Computed values

Compound, Space group, Theory, Remark, V/N [Å³/atom], expt.
α-Na2B4O7, P-1, PBE0, -, 11, volume 10.13 Å³/atom (diffraction)
rhombohedral germanium monotelluride, -, BEEF-vdW, -, 30, GeTe (Fm-3m): volume 26.81 Å³/atom (diffraction)
AgAlTe₂ (silver aluminium telluride), I4̄2d, r2SCAN0, -, 30, volume 29.31 Å³/atom (diffraction)
AlI₃ (aluminum triiodide), P2₁/c, AM05, it relaxed far from the starting structure, 262, volume 41.17 Å³/atom (diffraction)
CsCl-type LaAg, -, r2SCAN0, -, 28, volume 26.58 Å³/atom (diffraction)
CaI₂ (calcium iodide), P3̄m1, revPBE, it relaxed far from the starting structure, 58, -
D022 titanium trialuminide, I4/mmm, r2SCAN-L, -, 15, -
EuCdGeS₄, Ama2, PBE, -, 25, -
monticellite (calcium magnesium orthosilicate), Pnma, rev-vdW-DF2, -, 12, volume 12.20 Å³/atom (diffraction)
PbVO₃Cl, Pnma, PBEsol, -, 16, -
layered lithium cobaltate, -, r2SCAN0, -, 8, "volume 8.04 Å³/atom (298 K, diffraction)"
Ni3Sn4, C2/m, LDA, -, 17, volume 17.86 Å³/atom (diffraction)
GaSb (gallium antimonide), -, r2SCAN0, -, 28, -
α-molybdenum disilicide, -, OFR2, -, 13, volume 13.42 Å³/atom (diffraction)
MgCu2-type ZrV₂, -, PBEsol, -, 16, volume 17.15 Å³/atom (diffraction)
tetragonal gadolinium dicarbide, -, r2SCANh, -, 14, -
Cu₂SnS₃ (dicopper tin trisulfide), Cc, r2SCAN+D3, -, 20, "volume 20.06 Å³/atom (293 K, diffraction)"
Ba₂SmInTe₅, Cmc2₁, PBEsol, -, 35, "volume 35.76 Å³/atom (153 K, diffraction)"
AgPd(IO3)3, P-1, vdW-DF-cx, -, 15, "volume 15.61 Å³/atom (173 K, diffraction)"
cubic mercuric telluride, F4̄3m, PBEsol, -, 34, volume 33.70 Å³/atom (diffraction)
K₂Sn₂S₅, C2/c, SCAN, -, 27, -
Tl2Hg3Se4, C2/c, HSE06, -, 31, "volume 27.26 Å³/atom (293 K, diffraction)"
Cs₃Sb₂I₉ (cesium antimony iodide), P3̄m1, optB86b-vdW, -, 45, volume 46.04 Å³/atom (diffraction)
gamma-indium monoselenide, R3m, revTPSS, it relaxed far from the starting structure, 36, -